Calculated properties

With r2SCAN, we obtain for Pd5NiGe3 [Amm2] (-0.8% biaxial strain in the (001) plane) a volume of 14.5 Å³/atom.

With PET-MAD-S 1.6 (machine-learned potential), we obtain for Te3MoO12 [No. 83] a volume of 13.0 Å³/atom.

Calculations on AgCu2Sn [No. 6] (+0.8% uniaxial strain along [010]) with LDA yield a volume of 14.8 Å³/atom.

With EAM (force field), we obtain for WCu5 [P6322] a volume of 12.5 Å³/atom.

In experiments on LaAlO3 (Pm-3m), the volume is 11.11 Å³/atom (diffraction). With WC, we obtain for cubic LaAlO3 a volume of 10.8 Å³/atom.

Measurements on LaVO3 (Pm-3m) find a volume of 11.96 Å³/atom (diffraction). With MACE-MPA-0 (machine-learned potential), we obtain for LaVO3 [No. 221] (remark: not the ground state) a volume of 12.4 Å³/atom.

With MACE-MPA-0 (machine-learned potential), we obtain for CdMnTi2O6 [R3] a volume of 11.8 Å³/atom.

Calculations on PrVO2S [No. 123] with PET-OMat-S (machine-learned potential) yield a volume of 15.3 Å³/atom.

Calculations on TiHfCN [Pm] (+1.6% uniaxial strain along [001]) with MACE-MPA-0 (machine-learned potential) yield a volume of 11.2 Å³/atom.

Calculations on ordered Hg0.5Zn0.5Se [No. 160] with Stillinger-Weber (force field) yield a volume of 25.3 Å³/atom.

In the lab, YF3 (Pnma) shows a volume of 11.96 Å³/atom (diffraction). Calculations on YF3 [No. 71] with LDA yield a volume of 14.0 Å³/atom.

With AM05, we obtain for Ti2WNbRu4 [Pmmm] a volume of 14.5 Å³/atom.

Calculations on Cr2AlB2 MAB phase with PBE yield a volume of 9.5 Å³/atom.

With r2SCAN, we obtain for spinel Mg2VO4 (spins ferromagnetic) a volume of 10.3 Å³/atom.

With PET-OMat-S (machine-learned potential), we obtain for NaNbN2 [R-3m] a volume of 12.3 Å³/atom.

Calculations on Ga2NP [No. 156] with PBE yield a volume of 16.1 Å³/atom.